Computed values

[HSE06 hybrid DFT] Ga2CdSe4 in P-42m: theoretical E_g = 1.93 eV; vs lab value: Ga2CdSe4 (I-4): band gap 2.43 eV
[SOGGA11] MgS in F-43m: cell volume per atom = 23.6 A^3/atom; vs lab value: MgS (Fm-3m): volume 17.61 Å³/atom (diffraction)
[SCAN+rVV10] HgMgS2 in R-3m: formation energy from the elements = -0.92 eV per atom
[SevenNet-l3i5 (machine-learned potential)] SnCo2Mn in Fm-3m, -3% uniaxial strain along [110]: cell volume per atom = 13.4 A^3/atom; vs lab value: unstrained SnCo2Mn (Fm-3m): volume 13.57 Å³/atom (diffraction)
[DD-PBE0+SOC] BaCaF4 in Cmc21: theoretical E_g = 11.53 eV
[r2SCAN meta-GGA] La5SbP4 in Immm: electronic density of states near the Fermi level (within about 0.2 eV) = 0.064 states/eV per atom
[rVV10] SrCa3P2 in R-3m: formation energy from the elements = -0.88 eV per atom
[LAK] VRu2Si in Fm-3m, at 2.5 GPa (remark: not the ground state): magnetization M = 0.25 μB/atom
[HISS+SOC] NbZnLaCaO6 in P1: cell volume per atom = 12.3 A^3/atom
[DFT (PBEsol)] Al6CuCa in P4/mmm: electrical resistivity at 300 K = 12.6 uOhm cm
[SevenNet-l3i5 (machine-learned potential)] Co3CaB2 in P6/mmm: VRH shear modulus G = 78.83 GPa, Hill Young's modulus E_H = 207.3 GPa, elastic constant C11 = 287.4 GPa, elastic constant C12 = 120.8 GPa, elastic constant C13 = 152.9 GPa, elastic constant C33 = 249.2 GPa
[HSE06 hybrid DFT] CrB-type ScSi in Cmcm, at 7.5 GPa: theoretical E_g = 0.00 eV; vs lab value: ScSi (Cmcm) at ambient pressure: band gap 0 eV (metallic, no gap)
[r2SCAN meta-GGA] PtCs2F4Cl2 in I4/mmm, -2% uniaxial strain along [001] (remark: without LO-TO splitting): ω_max(Γ) = 561 cm⁻¹
[r2SCAN meta-GGA] ZnCuIrSr in R3m, -1% uniaxial strain along [1-100]: wavenumber of the lowest-lying optical phonon at the Brillouin zone centre (negative if imaginary) = 62.66 cm⁻¹
[DFT (PBEsol)] CuSrCl4 in I4/mcm (remark: not the ground state): incompressibility = 39 GPa
[PBE0] Th2NAsO in P3m1: theoretical E_g = 2.19 eV
[SevenNet-l3i5 (machine-learned potential)] Sn2ZrHfO8 in C2: cell volume per atom = 11.8 A^3/atom
[DFT (PBEsol)] Sc4As3Se in Pm-3m (remark: without LO-TO splitting): ω_max(Γ) = 258 cm⁻¹
[rVV10] O1-NiO2 in P-3m1, +3% shear strain between [11-20] and [0001] (remark: doubtful: it relaxed to a cell whose proportions differ from the given one's by over 8%): wavenumber of the lowest-lying optical phonon at the Brillouin zone centre (negative if imaginary) = 471.2 cm⁻¹
[r2SCAN meta-GGA] Ag2HgGeS4 in I-42m, -2% biaxial strain in the (001) plane: theoretical E_g (direct) = 0.649 eV
[DFT-LDA] RhLi3O4 in Cmmm, +2% biaxial strain in the (010) plane, other dimensions held: magnetization M = 0.00 μB/atom
[MACE-MPA-0 (machine-learned potential)] ZrLa2MgO6 in C2/m: VRH shear modulus G = 61.89 GPa, Hill Young's modulus E_H = 159.8 GPa, Hill-averaged Poisson ratio = 0.291, aggregate compressional wave velocity V_P = 5.935 km/s, polycrystalline shear wave velocity = 3.224 km/s, Θ_D (elastic) = 448.1 K
[HSE06+D3(BJ)] Pt2TaSSe5 in P3m1: formation energy from the elements = -0.59 eV per atom
[r2SCAN meta-GGA] Ag4TiMg3 in P4/mmm: density ρ = 6.439 g/cm3, mean nearest-neighbour distance = 2.830 Å, unit-cell parameter a = 4.661 Å, length of lattice vector c = 6.556 Å, average nearest-neighbor distance at the 8-coordinate Ti site = 2.810 Å